ReWSe4 (space group P-6m2) | PBE+D3(BJ) | average volume per atom: 19.6 Å³ per atom
plattnerite (lead dioxide) | DFT (LDA) | average volume per atom: 13.3 Å³ per atom; vs measured: volume 13.87 Å³/atom (diffraction)
MnFe2 (space group P-3m1), +1.5% (0001) biaxial strain | MEAM (force field) | average volume per atom: 12.2 Å³ per atom
AgCu3O2 (space group Cmce), -1% (001) biaxial strain | DFT (r2SCAN) | average volume per atom: 14.2 Å³ per atom
Lu4As3P (space group Pm-3m) | PET-MAD-S 1.6 (machine-learned potential) | average volume per atom: 22.3 Å³ per atom
Ru3Rh (space group P-6m2) | DFT-PBE | average volume per atom: 13.8 Å³ per atom
Hf2Ni (space group I4/mcm) | PET-OMat-S (machine-learned potential) | average volume per atom: 17.8 Å³ per atom; vs measured: volume 17.95 Å³/atom (diffraction)
manganese(II) oxide (space group P42/mmc) | SevenNet-0 (machine-learned potential) (remark: not the ground state) | average volume per atom: 13.5 Å³ per atom; vs measured: MnO (Fm-3m): volume 10.96 Å³/atom (diffraction)
Pb2ZrSnO6 (space group P4mm) | SevenNet-0 (machine-learned potential) | average volume per atom: 14.7 Å³ per atom
CsInOS (space group Pmm2), pressure: 4.5 GPa | DFT-PBE | average volume per atom: 25.3 Å³ per atom
ZnCdRh4O8 (space group F-43m) | DFT-PBE | average volume per atom: 12.1 Å³ per atom
Ba2SrTi3O9 (space group P4/mmm) | rigid-ion Morse (force field) | average volume per atom: 12.6 Å³ per atom
As2FeGaO6 (space group R3) | DFT-PBEsol | average volume per atom: 12.7 Å³ per atom
NiCu3Al3 (space group Cm), -0.75% uniaxial strain along [010] | DFT-PBEsol | average volume per atom: 12.4 Å³ per atom
CuC5N3H4S (space group P21), at 2 GPa | PBE+D3 | average volume per atom: 10.6 Å³ per atom; vs measured: CuC5N3H4S (P21) at ambient pressure: volume 12.08 Å³/atom (293 K, diffraction)
TiPdSi2 (space group P4/mmm) | DFT (LDA) | average volume per atom: 13.6 Å³ per atom
CoAl4 (space group C2/m), pressure: 10 GPa | DFT-PBE | average volume per atom: 13.3 Å³ per atom
Pt3Pd2Ni2 (space group R3m) | MACE-MPA-0 (machine-learned potential) | average volume per atom: 14.5 Å³ per atom
Ta3NbC4 (space group Cmmm) | LAK | average volume per atom: 11.4 Å³ per atom
La-123 (La-123), -1.6% (001) biaxial strain | CHGNet 0.3.0 (machine-learned potential) | average volume per atom: 14.0 Å³ per atom
BaSr2Hf3O9 (space group P4/mmm) | DFT (r2SCAN) | average volume per atom: 14.0 Å³ per atom
Ag5CuSn2 (space group Pm), +1% uniaxial strain along [001] | DFT-PBEsol | average volume per atom: 17.5 Å³ per atom
Ba2TiRuO6 (space group Fm-3m) | DFT (r2SCAN) | average volume per atom: 12.8 Å³ per atom
Co3Fe2O6 (space group Pnnm) | PBE+U | average volume per atom: 11.8 Å³ per atom
Pb6ZnSe7 (space group R-3m), +3.6% uniaxial strain along [0001] | PET-OMAD-S (machine-learned potential) | average volume per atom: 27.0 Å³ per atom
Ti2N2O (space group Cc), -1.2% (001) biaxial strain | DFT-PBE | average volume per atom: 10.5 Å³ per atom
MgCd3S4 (space group R3m), +0.8% uniaxial strain along [0001] | MACE-MPA-0 (machine-learned potential) | average volume per atom: 25.6 Å³ per atom
zinc-blende aluminum phosphide (space group F-43m), -2% (001) biaxial strain | PET-OMat-S (machine-learned potential) | average volume per atom: 20.4 Å³ per atom
thortveitite-type lutetium pyrosilicate, +2.4% axial strain in the [100] direction | DFT-PBEsol | average volume per atom: 12.7 Å³ per atom; vs measured: unstrained Lu2Si2O7 (C2/m): volume 12.51 Å³/atom (293 K, diffraction)
Pb2RuNbO6 (space group P4/mmm) | DFT-PBE | average volume per atom: 13.2 Å³ per atom
In3GaTeSe3 (space group Cm), +1% axial strain in the [001] direction | DFT (LDA) | average volume per atom: 28.8 Å³ per atom
Li5Ni9As7 (space group P-6) | DFT-PBE | average volume per atom: 13.7 Å³ per atom